* ZrAl$_2$Si (001) surface [Pmma]: r²SCAN (remark: on (001), next to Al) adsorption energy ΔE$_{ads}$ of H$_2$ dissociated into neighboring fragments, calculated with r2SCAN 0.03 eV
* TaMo$_5$HTe$_6$I$_2$ (20$\bar{2}$1) surface [P3$_1$]: r²SCAN surface energy σ 0.34 J m-2
* CaMgSnS$_4$ (110) surface [P4$_1$22]: r2SCAN+rVV10 (remark: may be polar) surface energy σ 0.71 J m-2
* Ti$_3$W$_2$O$_{12}$ [C2/m]: r2SCAN+U bulk elastic modulus 186 GPa
* Sr$_5$Mn$_5$O$_{13}$ [P4/m]: r2SCAN+U net magnetization 0.00 μ_B/atom
* ZnIn$_2$As$_2$Te (11$\bar{2}$0) surface [P3m1]: r2SCAN+rVV10 surface energy σ 0.62 J m-2
* Mo$_3$Sb (100) surface [Pm$\bar{3}$n]: PBEsol surface energy σ 1.88 J m-2
* hexagonal Be$_3$N$_2$: r2SCAN+rVV10 net magnetization 0.00 μ_B/atom
* Na$_2$BiScTe$_4$ [P2/m]: r2SCAN+rVV10 formation enthalpy -1.01 eV per atom
* orthorhombic MgGeN$_2$: derived from a search for surface states (r2SCAN+rVV10) (remark: may differ on a face or cut of like energy) fraction of the bulk semilocal band gap retained at the surface 82 %
* Ca2Pd6Si [R-3m]: RPBE (remark: relaxed again to a volume 12% larger than its try's) ΔE_CO* (RPBE) -1.21 eV, DFT-RPBE adsorption energy of atomic oxygen minus that of CO 1.77 eV
* FeIr$_2$ [Immm]: r²SCAN crystallographic density D$_x$ 17.97 g cm⁻³, energy above the lowest-energy combination of other phases 97 meV atom⁻¹, E$_{coh}$ 6.35 eV per atom, DOS(E$_F$) 0.95 per eV per atom
* Ba$_2$Cu$_2$Te [R$\bar{3}$m]: r²SCAN bulk elastic modulus 35 GPa
* CaAl2As2 [P63/mmc], (21-30) surface: r2SCAN+rVV10 surface energy σ 1.01 J m-2
* Cu$_3$Sn [P6$_3$/mmc]: r2SCAN+rVV10 crystallographic density D$_x$ 9.28 g cm⁻³, energy above the lowest-energy combination of other phases 13 meV atom⁻¹, E$_{coh}$ 3.96 eV per atom, DOS(E$_F$) 0.24 per eV per atom; vs experimental value: Cu3Sn (orthorhombic Cu3Ti type, Pmmn): density = 8.9 g/cm³
* Cu$_{16}$Cd$_8$Sn$_7$MoTe$_{24}$Se$_7$Br [Cm]: r2SCAN+rVV10 crystallographic density D$_x$ 6.00 g cm⁻³, energy above the lowest-energy combination of other phases 74 meV atom⁻¹, E$_{coh}$ 3.18 eV per atom
* Ca$_2$Ta$_2$C$_3$ [C2/m]: r²SCAN (remark: the magnetic order is undecided) net magnetization 0.06 μ_B/atom
* Sr2SnSe3 [C2/m]: the study of doping limits (r2SCAN+rVV10, against HSE06's band edges) p-type pinning level E$_{pin}$ − E$_{VBM}$ 0.35 eV, n-type dopability limit below the conduction-band minimum (CBM) 1.16 eV, minimum of the electron and hole doping limits 0.35 eV
* Cs7Ca2H11 [I4/mmm]: r2SCAN+rVV10 crystallographic density D$_x$ 3.34 g cm⁻³, energy above the lowest-energy combination of other phases 3 meV atom⁻¹, E$_{coh}$ 2.20 eV per atom
* GeVO$_4$ (110) surface [Cmcm]: r²SCAN surface energy σ 0.47 J m-2
* Ag2ZnSiO4 [Pc]: r²SCAN volume 13.0 Å^3/atom; vs experimental value: volume = 12.98 Å³/atom (diffraction)
* Sc2GaAlS6 [R3m]: HSE06+D3 formation enthalpy -1.59 eV per atom
* Sc2Ge [Pnma]: r²SCAN shear elastic modulus 43 GPa, Young's modulus (Y) 107 GPa
* RbTh$_2$(AsO$_4$)$_3$ [C2/c], neutral oxygen monovacancy (VO): r²SCAN total magnetic moment change ΔM upon vacancy formation 0.00 Bohr magnetons
* TiNi$_2$Pt (221) surface [P4/mmm], without spin polarization: r²SCAN surface energy σ 2.44 J m-2
* GdNi$_3$ [P6$_3$/mmc]: r²SCAN bulk elastic modulus 138 GPa
* La$_3$BiO$_4$Se$_3$ (013) surface [Amm2]: r²SCAN surface energy σ 0.70 J m-2
* Cd$_2$Al$_2$O$_5$ [Cc]: r²SCAN energy above the lowest-energy combination of other phases 62 meV atom⁻¹
* MgVO$_2$ (10$\bar{3}$) surface [P2/m]: r²SCAN (remark: may be polar) surface energy σ 1.63 J m-2
* Cu2Ti3O7 [P-1]: r2SCANh volume 12.2 Å^3/atom
* LiScTe$_2$ [P3m1], hydrogen interstitial ($\mathrm{H_{i}}$): r²SCAN E$_{bind}$ (single H interstitial) -1.44 eV, volume change on inserting one H atom 2.9 Å³, change in total magnetic moment of the cell on adding one H atom 1 Bohr magnetons
* LiY8Cu3P4O8 [P63mc]: r²SCAN bulk elastic modulus 125 GPa